Sn<sub>3</sub>S<sub>2</sub>Te in P-3m1 (constrained to the Pb<sub>3</sub>S<sub>2</sub>Te lattice) was studied in HSE06, where its computed E<sub>gap</sub> equals 0.2 eV. Within HSE06@PBE, In4GaAlN6 in P3 is found to have a computed E<sub>gap</sub> of 1.4 eV. In the lab, NiSi (Pnma) shows a refractive index of 1.541 (at 1549.8 nm, polycrystalline film). NiSi in Pmmn (+1.12% shear strain between [001] and [010]) was studied in optPBE-vdW, where its R(589 nm) equals 55.85 %, its real refractive index (589 nm) equals 3.301, its imaginary part of the refractive index at 589 nm equals 3.378, its real refractive index (193 nm) equals 1.519 and its imaginary part of the refractive index at 193 nm equals 2.725. CdZnGeO<sub>4</sub> in P2/m was studied in MACE-MPA-0 (machine-learned potential), where its bulk modulus equals 154 GPa. Within PBEsol+DMFT, Hf2TiV2Se10 in P-3m1 is found to have a largest paramagnetic-state d-shell local moment at long times of 1.151 μB, a maximum equal-time d-shell moment of 2.066 μB and a mass enhancement factor of 2.042. Within OFR2, Co5Ni4 in I4/mmm (remark: doubtful: it includes the strain energy of another functional's geometry) is found to have an enthalpy of formation of 0.0 eV atom⁻¹. CoPd4Ni2Cu in P4mm (+2% biaxial strain in the (001) plane) was studied in PBEsol, where its length of lattice vector a equals 2.725 Å, its lattice parameter c equals 13.88 Å, its ρ equals 10.73 g/cm3, its average distance from each atom to its closest neighbor equals 2.583 Å, its distance from palladium to the closest atom in its first coordination shell equals 2.574 Å and its longest Pd bond length in the first coordination shell equals 2.725 Å. BaSrScTiO<sub>6</sub> in F-43m was studied in AM05 (remark: doubtful: it includes the strain energy of another functional's geometry), where its enthalpy of formation equals -3.2 eV atom⁻¹. C<sub>4</sub>H<sub>9</sub>NO<sub>4</sub>Se in Pc was studied in rVV10, where its atomic volume equals 10 Å^3/atom. Cu<sub>2</sub>ZnSnS<sub>2</sub>Se<sub>2</sub> in P1 (P1 site ordering, fraction of unlike pairs = 50%) was studied in r2SCAN, where its enthalpy of formation equals -0.5 eV atom⁻¹. LiCdInSe3 in Cm was studied in HSEsol, where its computed lowest direct bandgap equals 1.894 eV and its m<sub>h</sub>* (harmonic average over directions) equals 0.444 m_e. Measurements on C3H9ClSi (P21/m) find a = 6.292, b = 7.735, c = 6.745 Å (single crystal, 157 K, single-crystal X-ray diffraction, on the paper's own axes). C<sub>3</sub>H<sub>9</sub>ClSi in P2<sub>1</sub>/m (at p = 2 GPa) was studied in HSE06+D3, where its length of lattice vector a equals 5.906 Å, its lattice parameter b equals 7.225 Å, its lattice parameter c equals 6.244 Å, its ρ equals 1.355 g/cm3, its average distance from each atom to its closest neighbor equals 1.214 Å and its distance from hydrogen to the closest atom in its first coordination shell equals 1.088 Å.